Computed values

EuHg$_{7}$P$_{16}$ [P$\bar{6}$m2] was studied in HSE06, where its computed band-gap energy equals 0.00 eV.
Within r2SCAN+U, Sc7W3O20 [P2] (no spin) is found to have a computed band-gap energy of 2.88 eV.
Within HSE06, Sr$_{4}$Ca$_{2}$CuNi$_{4}$O$_{15}$ [C2] is found to have a computed band-gap energy of 0.13 eV.
Within r²SCAN, BiAsO$_{4}$ [P2$_{1}$/c] is found to have a computed band-gap energy of 3.92 eV.
Within HSE06, Cu$_{5}$Ga$_{3}$Te$_{6}$I$_{2}$ [I$\bar{4}$3m] is found to have a computed band-gap energy of 1.51 eV.
Within HSE06, AgMg$_{2}$GaTe$_{4}$ [I$\bar{4}$2m] is found to have a computed band-gap energy of 2.18 eV.
Within r²SCAN, Pt$_{4}$Sn [P4/m] is found to have a computed band-gap energy of 0.00 eV.
Zr$_{2}$Ru$_{3}$OsSi$_{2}$ [Pn$\bar{3}$m] was studied in DD-RSH-CAM with spin-orbit coupling, where its computed band-gap energy equals 0.66 eV.
Within r2SCANh, Ca$_{16}$La$_{7}$Sb$_{8}$AsO$_{48}$ [P1] is found to have a computed band-gap energy of 4.64 eV.
LaRu$_{2}$SiN [Cmcm] was studied in r²SCAN, where its computed band-gap energy equals 0.00 eV.
AgGa$_{11}$O$_{12}$F$_{12}$ [C2] was studied in HSE06, where its computed band-gap energy equals 2.40 eV.
CaFe2O4-type MgAl$_{2}$O$_{4}$ was studied in HSE06, where its computed band-gap energy equals 7.18 eV.
Within HSE06, wurtzite ZnTe [P63mc] is found to have a computed band-gap energy of 2.35 eV. As measured, ZnTe (P63mc) has a band gap of 2.3 eV (nanostructure, micro-photoluminescence of single nanowires at room temperature).
As$_{2}$S$_{9}$ [C222$_{1}$] was studied in HSE06, where its computed band-gap energy equals 2.71 eV.
Within HSE06, Mg$_{2}$VS$_{3}$ [P$\bar{3}$m1] is found to have a computed band-gap energy of 2.74 eV.
Within HSE06, Al$_{4}$B$_{6}$O$_{15}$ [R3] is found to have a computed band-gap energy of 7.83 eV.
Within HSE06, Mg$_{3}$(SO$_{4}$)$_{2}$(SeO$_{4}$) [I4$_{1}$/amd] is found to have a computed band-gap energy of 6.03 eV.
RhPt5Ge2 [P2/m] was studied in r²SCAN, where its computed band-gap energy equals 0.00 eV.
HfSnN2 [R-3m] was studied in HSE06, where its computed band-gap energy equals 0.11 eV.
Within r²SCAN, Hf$_{4}$Zr$_{3}$TiO$_{16}$ [P1] is found to have a computed band-gap energy of 3.48 eV.
Within HSE06, Nb2W2O11 [C2/m] is found to have a computed band-gap energy of 3.25 eV.
Within PBE0, YOBr [P4/nmm] is found to have a computed band-gap energy of 6.67 eV.
BaSrSn$_{2}$Se$_{3}$S [P2$_{1}$] was studied in r²SCAN, where its computed band-gap energy equals 1.78 eV.
MgZnSiO4 [Imma] was studied in HSE06, where its computed band-gap energy equals 4.69 eV.